Simulation summary

crystal & space group & case & experiment & functional & remark & result \\
\hline
KHF2 & C2/m & on the lattice of TlHF2 & unstrained KHF2 (I4/mcm): bulk modulus 25.1 GPa (powder) & DFT (r2SCAN) & - & bulk modulus B 12 GPa \\
tetragonal Cd$_{5}$Li$_{4}$ & #139 & on the lattice of Au5Li4 & - & DFT (PBEsol) & doubtful & D(E) averaged from about 0.2 eV below to about 0.2 eV above E$_{F}$ 0.285 states/eV per atom \\
trigonal CsLiIrCl$_{6}$ & #149 & - & - & DFT (PBEsol) & - & volume per atom 29 Å³/atom \\
tetragonal Ca$_{2}$FeO$_{3}$Cl & #129 & - & a = 3.848, c = 13.65 Å (diffraction) & DFT (r2SCAN) & - & length of lattice vector a 3.836 angstrom; lattice constant c 13.71 angstrom; ρ 3.614 g/cc; mean nearest-neighbour distance 2.183 angstrom; shortest bond length from O to its first coordination sphere 1.883 angstrom; longest O bond length in the first coordination shell 1.946 angstrom \\